OFR2 run on aluminum bismuth telluride (AlBiTe) (No. 36), using the AlBiSe cell parameters finished: density of states within about 0.2 eV of the Fermi level = 0.217 states/eV per atom
N12 run on Ca2MnRh3 intermetallic (No. 166) (remark: doubtful: it includes the strain energy of another functional's geometry) finished: energy of formation = -0.24 eV per atom
r2SCAN+rVV10 run on SnTi3Se3Te5 (No. 156) finished: density = 5.827 g/cm³, mean distance to the nearest neighbour = 2.733 Å, lattice constant a = 3.692 Å, lattice constant c = 27.45 Å, mean distance from the Sn site to its 6 nearest neighbours = 2.896 Å
HSE06 hybrid DFT run on SnGe12Si3 (No. 6) finished: computed smallest direct gap = 0.630 eV
r2SCAN meta-GGA run on NiPd5Si3 (I-4m2), -1.5% uniaxial strain along [100], other dimensions held finished: density of states within about 0.2 eV of the Fermi level = 0.469 states/eV per atom, energy relative to the unstrained cell = 2.818 meV/atom, uniaxial stress, positive in tension = -3.921 GPa
r2SCAN meta-GGA run on NbMo8 intermetallic (No. 139), biaxial ε∥ = -1%, (001) plane finished: lattice constant a = 9.403 Å, lattice constant c = 3.188 Å, density = 10.14 g/cm³, mean distance to the nearest neighbour = 2.706 Å, shortest distance from Mo to its first shell of neighbours = 2.683 Å, longest distance from Mo to its first shell of neighbours = 2.753 Å
SevenNet-0+D3(BJ) (machine-learned potential) run on Ba4Mg4AsP3O2 (Amm2), -4.5% biaxial strain in the (010) plane finished: volume = 21.1 Å³ per atom
r2SCAN meta-GGA run on CoBa2B2O6 (No. 166), +3.6% biaxial strain parallel to (0001), zero out-of-plane strain (remark: doubtful) finished: energy relative to the unstrained cell = 30.82 meV/atom
SevenNet-0 (machine-learned potential) run on calcium nickel copper boride (CaNi3CuB) (No. 191) finished: shear modulus (Hill average) = 45.39 GPa, Young's modulus (Hill average) = 121.2 GPa, elastic constant C11 = 168.8 GPa, elastic constant C12 = 82.20 GPa, elastic constant C13 = 98.81 GPa, elastic constant C33 = 215.2 GPa
r2SCAN meta-GGA run on FePd4Ni4 intermetallic (No. 12) finished: volume = 12.8 Å³ per atom
BEEF-vdW run on cobalt nickel silicide (Co5NiSi6) (No. 12) finished: net moment = 0.14 μB per atom
r2SCAN meta-GGA run on TaTiCo6 intermetallic (No. 25), biaxial ε∥ = -2%, (001) plane (remark: doubtful) finished: density of states within about 0.2 eV of the Fermi level = 0.758 states/eV per atom, spin polarisation near the Fermi level = -43.49 %, largest spin moment on one atom = 1.603 μB, energy relative to the unstrained cell = 11.32 meV/atom, mean in-plane stress, positive in tension = -7.734 GPa
DFT (PBEsol) run on MgTi2Pt9 (P4/mmm) finished: volume = 14.8 Å³ per atom
PBEsol+SOC run on rubidium magnesium chromium fluoride (RbMgCrF6) (No. 149) finished: net moment = 0.33 μB per atom
AM05 run on Al2In3P2As3 (No. 44) finished: computed smallest direct gap = 0.820 eV
DFT (PBEsol) run on gadolinium zirconium antimonide (GdZrSb) (No. 139) finished: density of states within about 0.2 eV of the Fermi level = 0.992 states/eV per atom, spin polarisation near the Fermi level = -26.50 %, largest spin moment on one atom = 6.920 μB
HSEsol run on half-Heusler ErNiBi (F-43m) finished: largest spin moment on one atom = 3.016 μB
PET-OMat-S (machine-learned potential) run on OsMg6S6O2 (No. 139) (remark: without LO-TO splitting) finished: top optical phonon = 559 cm⁻¹
HSE06 hybrid DFT run on titanium chromium antimonide (TiCrSb) (No. 62) (remark: doubtful) finished: computed band gap = 0.00 eV
r2SCAN meta-GGA run on AuSn (P6/mmm) finished: energy of formation = 0.11 eV per atom [experiment: AuSn (P63/mmc): formation enthalpy -30.5 kJ/mol (at 273 K, by metal solution calorimetry)]
DFT (PBEsol) run on Mn2AgAl3 intermetallic (No. 123) finished: energy of formation = -0.21 eV per atom
DFT (PBEsol) run on SnCa4SiO8 (No. 65) finished: volume = 12.0 Å³ per atom
r2SCAN meta-GGA run on Pb5S2SeTe2 (No. 107), biaxial ε∥ = +3%, (110) plane (remark: doubtful) finished: hole mass (harmonic mean over directions) = 0.405 m_e
r2SCAN meta-GGA run on lithium bisulfide (LiHS) (No. 26) finished: energy of formation = -0.88 eV per atom [experiment: LiHS (phase not stated): formation enthalpy -254.4 kJ/mol, or -0.8789 eV/atom]